Computed values

Cs2AgNbS4 (Fddd), (010) facet, film thickness 7.0 Å; HISS+SOC; calculated band gap Eg: 3.43 eV
WMo (Fd-3m), (111) facet, film thickness 7.3 Å; HSE06; calculated band gap Eg: 0.00 eV
LuH2O2Cl (P2_1/m), (010) facet, film thickness 5.2 Å; SCAN+rVV10; calculated band gap Eg: 4.75 eV
CaY2Zn2 (P4/mbm), (100) surface, 12.3 Å film; HSE06; calculated band gap Eg: 0.00 eV
MgBe2Zn2S5 (R3m); SCAN+rVV10; calculated band gap Eg: 3.28 eV
CsVCl6 (C2/m); TPSS; calculated band gap Eg: 1.08 eV
rock salt gadolinium phosphide, (001) facet, film thickness 11.3 Å; HSE06; calculated band gap Eg: 0.00 eV
W2IrRh (I4/mmm), (100) facet, film thickness 5.8 Å; HSEsol; calculated band gap Eg: 0.00 eV
RbAuC2 (P4/mmm), (110) facet, film thickness 15.8 Å; HSE12+SOC; calculated band gap Eg: 2.94 eV
La3Bi7, (010) film, about 13 Å thick, with Sn for the outermost Bi; BEEF-vdW; calculated band gap Eg: 0.00 eV
VCo5 (Cmmm), (010) facet, film thickness 10.5 Å; vdW-DF-cx (remark: doubtful); calculated band gap Eg: 0.00 eV
NaRaIrH6 (F-43m), (110) facet, film thickness 8.4 Å; r²SCAN+rVV10+SOC (remark: doubtful: the cells may differ in a second way, such as a distortion that only some of them made, so their differences needn't come from the stated change); calculated band gap Eg: 3.08 eV
Sc2O2ClBr (Pmm2), isolated sheet, 1-layer slab; evGW0@r²SCAN; calculated band gap Eg: 7.78 eV
Sc3Ga4Ge2 (P-62m), (10-10) surface, 5.9 Å film; LDA; calculated band gap Eg: 0.00 eV
CeGa2 (P6/mmm), (11-20) facet, film thickness 6.3 Å; HSE06; calculated band gap Eg: 0.00 eV [experiment: bulk CeGa2 (AlB2 type, P6/mmm): band gap 0 eV (a metal, no gap)]
TaMoReS6 (Cm), sheet, 2 layers; HSE06+D3; calculated band gap Eg: 1.44 eV
In4GaN5 (Imm2); PBEsol; calculated band gap Eg: 0.00 eV [experiment: Ga0.2In0.8N (alloy, P63mc): band gap 0.98 eV (film, 10 K, photoluminescence)]
NbPt8 (I4/mmm), (001) facet, film thickness 5.9 Å; r²SCAN; calculated band gap Eg: 0.00 eV
Sn5HgSe6 (C2/m), (010) facet, film thickness 18.8 Å; HSEsol; calculated band gap Eg: 0.00 eV
Ti5Co6Cu (Immm), (001) facet, film thickness 6.0 Å; HSE06; calculated band gap Eg: 0.00 eV
Li4SrBi2 (R-3m), (11-20) facet, film thickness 4.8 Å; r²SCAN; calculated band gap Eg: 0.99 eV
ScHfN (P3m1), (11-20) surface, 8.0 Å film; HSE06; calculated band gap Eg: 0.00 eV
PtNi3 (I4/mmm), (100) facet, film thickness 5.4 Å; HSEsol; calculated band gap Eg: 0.00 eV
TiHfCN (P4/mmm), (110) facet, film thickness 11.0 Å; r²SCAN; calculated band gap Eg: 0.00 eV
MgZr3Pt2PdAl2 (Amm2), (010) surface, 6.2 Å film; HSE06; calculated band gap Eg: 0.00 eV
Co5Pd (P-3m1), (11-20) facet, film thickness 7.6 Å; HSE06; calculated band gap Eg: 0.00 eV
NaLi5Te2F2 (I4/mmm); M06-HF; calculated band gap Eg: 8.69 eV
BaLaAu4 (I-4m2), (100) facet, film thickness 6.3 Å; HSE06; calculated band gap Eg: 0.00 eV
V9Cu (Cmmm), (010) facet, film thickness 7.9 Å; r²SCAN+rVV10; calculated band gap Eg: 0.00 eV
InGaPSb (P3m1), (11-20) facet, film thickness 8.4 Å; PBEsol+D3(BJ); calculated band gap Eg: 0.98 eV
alpha-PbCl2-type manganese difluoride, (001) facet, film thickness 6.9 Å; HSE06 (remark: not the ground state; doubtful: the cells may differ in a second way, such as a distortion that only some of them made, so their differences needn't come from the stated change); calculated band gap Eg: 4.47 eV [experiment: bulk MnF2 (rutile, P42/mnm): band gap 9.0 eV]
Sr2TeH2 (I4/mmm), (100) facet, film thickness 8.2 Å; N12-SX; calculated band gap Eg: 1.25 eV